Calculated properties

AgPS (Pnma, no. 62), ε_biax = -2.4% in the (001) plane; DFT-r2SCAN; unit-cell edge length a 11.71 Å; unit cell dimension b 3.457 Å; lattice parameter c 6.025 Å; mass density 4.656 g/cm3; mean nearest-neighbor separation 2.181 Å; shortest bond length from P to its first coordination sphere 2.069 Å
K2InBiCl6 (R3, no. 146); DFT-r2SCAN; unit-cell edge length a 7.711 Å; lattice parameter c 19.82 Å; mass density 2.999 g/cm3; mean nearest-neighbor separation 2.846 Å; shortest bond length from In to its first coordination sphere 3.067 Å; largest In–ligand distance in the first coordination shell 3.176 Å
Zr2Mo3Cr (R-3m, no. 166); DFT-r2SCAN; unit-cell edge length a 5.328 Å; lattice parameter c 12.76 Å; mass density 8.291 g/cm3; mean nearest-neighbor separation 2.771 Å; average distance from Zr to its 16 nearest neighbors 3.136 Å
ordered Ga0.8Al0.2P0.8As0.2 (Imm2, no. 44); DFT-r2SCAN; unit-cell edge length a 3.890 Å; unit cell dimension b 3.890 Å; lattice parameter c 27.48 Å; mass density 4.031 g/cm3; mean nearest-neighbor separation 2.375 Å; shortest bond length from Ga to its first coordination sphere 2.368 Å
Cd2SeTe (I-42d), at 1 GPa; DFT-HSE06; unit-cell edge length a 6.309 Å; lattice parameter c 12.60 Å; mass density 5.714 g/cm3; mean nearest-neighbor separation 2.693 Å; shortest bond length from Te to its first coordination sphere 2.811 Å; largest Te–ligand distance in the first coordination shell 2.811 Å
YScZr (P3m1, no. 156); DFT-PBEsol; unit-cell edge length a 3.283 Å; lattice parameter c 8.067 Å; mass density 4.963 g/cm3; mean nearest-neighbor separation 3.176 Å
CuAlS2 (Pm, no. 6), at 0.5 GPa; rVV10; unit-cell edge length a 3.818 Å; unit cell dimension b 3.818 Å; lattice parameter c 5.145 Å; mass density 3.424 g/cm3; mean nearest-neighbor separation 2.359 Å; mean S-site bond distance (CN = 4) 2.359 Å; vs experimental value: CuAlS2 (chalcopyrite, I-42d) at ambient pressure: density 3.47 g/cm³
VAlO3 (R-3); DFT-r2SCAN; unit-cell edge length a 4.873 Å; lattice parameter c 13.54 Å; mass density 4.504 g/cm3; mean nearest-neighbor separation 1.882 Å
NaScTe2 (P-3m1, no. 164); DFT-r2SCAN; unit-cell edge length a 4.218 Å; lattice parameter c 7.549 Å; mass density 4.613 g/cm3; mean nearest-neighbor separation 3.019 Å
ordered Sn0.375Ge0.625 (Cm, no. 8), ε_biax = +2% in the (001) plane; DFT-r2SCAN; unit-cell edge length a 16.12 Å; unit cell dimension b 4.327 Å; lattice parameter c 7.318 Å; mass density 5.329 g/cm3; mean nearest-neighbor separation 2.556 Å; shortest bond length from Ge to its first coordination sphere 2.500 Å
SrHfNiAs2 (I-4m2, no. 119); DFT-r2SCAN; unit-cell edge length a 4.016 Å; lattice parameter c 13.44 Å; mass density 7.275 g/cm3; mean nearest-neighbor separation 2.723 Å
Ga2Se3 (I4_1md, no. 109), ε_biax = +2.4% in the (001) plane; DFT-r2SCAN; unit-cell edge length a 7.292 Å; lattice parameter c 10.98 Å; mass density 4.280 g/cm3; mean nearest-neighbor separation 2.396 Å; shortest bond length from Se to its first coordination sphere 2.379 Å; largest Se–ligand distance in the first coordination shell 2.491 Å
cinnabar (HgS) (P3221), +3% biaxial strain in the (0001) plane; r2SCAN+D3(BJ) (remark: doubtful: two programs disagree under rev-vdW-DF2); unit-cell edge length a 4.310 Å; vs experimental value: unstrained HgS (cinnabar type (B9), P3121): a = 4.16, c = 9.52 Å
BaMgF4 (Cmc2_1, no. 36); DFT-r2SCAN; unit-cell edge length a 4.124 Å; unit cell dimension b 14.48 Å; lattice parameter c 5.820 Å; mass density 4.542 g/cm3; mean nearest-neighbor separation 2.077 Å; vs experimental value: a = 4.119, b = 14.463, c = 5.812 Å (10 K, synchrotron powder diffraction, on the paper's own axes), density 4.5 g/cm³
AgAlSe2 (P-4m2); DFT-HSE06; unit-cell edge length a 3.946 Å; lattice parameter c 6.352 Å; mass density 4.916 g/cm3; mean nearest-neighbor separation 2.476 Å; vs experimental value: AgAlSe2 (chalcopyrite, I-42d): density 5.07 g/cm³ (X-ray)
Ti2ZnSn (C2/m, no. 12); DFT-PBEsol; unit-cell edge length a 5.683 Å; unit cell dimension b 5.671 Å; lattice parameter c 4.125 Å; mass density 6.989 g/cm3; mean nearest-neighbor separation 2.836 Å; average distance from Zn to its 12 nearest neighbors 2.865 Å
HgI2 (Cmc2_1, no. 36), at 0.5 GPa; HSE06+D3; unit-cell edge length a 4.654 Å; unit cell dimension b 7.550 Å; lattice parameter c 13.77 Å; mass density 6.238 g/cm3; mean nearest-neighbor separation 2.637 Å; shortest bond length from I to its first coordination sphere 2.636 Å; vs experimental value: HgI2 (Cmc21): a = 4.734, b = 7.408, c = 13.943 Å (diffraction, on the paper's own axes); HgI2 (β (yellow, orthorhombic), Cmc21) at ambient pressure: density 6.094 g/cm³
Cd3Al2O6 (I4/mmm, no. 139), at 6 GPa; DFT-HSE06; unit-cell edge length a 3.600 Å; mass density 6.743 g/cm3; mean nearest-neighbor separation 1.921 Å
AlVO4 (P2/c, no. 13), at 3 GPa; DFT-r2SCAN; unit-cell edge length a 4.327 Å; unit cell dimension b 5.330 Å; lattice parameter c 4.677 Å; mass density 4.370 g/cm3; mean nearest-neighbor separation 1.799 Å; mean Al-site bond distance (CN = 8) 2.151 Å
gamma-Mg2SiO4, uniaxial [111] strain of -3%; DFT-r2SCAN; unit-cell edge length a 8.009 Å; mass density 3.641 g/cm3; mean nearest-neighbor separation 1.766 Å; shortest bond length from Si to its first coordination sphere 1.653 Å; largest Si–ligand distance in the first coordination shell 1.661 Å; strain averaged over the two transverse directions 0.681 %; vs experimental value: unstrained Mg2SiO4 (ringwoodite (spinel), Fd-3m): a = 8.075 Å (synthetic); unstrained Mg2SiO4 (γ-spinel, Fd-3m): density 3.548 g/cm³
Ti5In (P-62m), -0.5% biaxial strain in the (0001) plane; DFT-r2SCAN; unit-cell edge length a 5.074 Å; lattice parameter c 4.773 Å; mass density 5.527 g/cm3; mean nearest-neighbor separation 2.906 Å; shortest bond length from Ti to its first coordination sphere 2.888 Å; largest Ti–ligand distance in the first coordination shell 2.950 Å
LiTlO2 (P3m1, no. 156); DFT-PBEsol; unit-cell edge length a 3.346 Å; lattice parameter c 5.312 Å; mass density 7.845 g/cm3; mean nearest-neighbor separation 2.033 Å
Sc3CuO6 (P-1, no. 2); DFT-r2SCAN; unit-cell edge length a 3.259 Å; unit cell dimension b 5.135 Å; lattice parameter c 6.605 Å; mass density 4.525 g/cm3; mean nearest-neighbor separation 1.949 Å; shortest bond length from Sc to its first coordination sphere 2.059 Å
ordered Cs0.5Rb0.5NaS (P4mm, no. 99); DFT-r2SCAN; unit-cell edge length a 4.757 Å; lattice parameter c 7.724 Å; mass density 3.120 g/cm3; mean nearest-neighbor separation 3.048 Å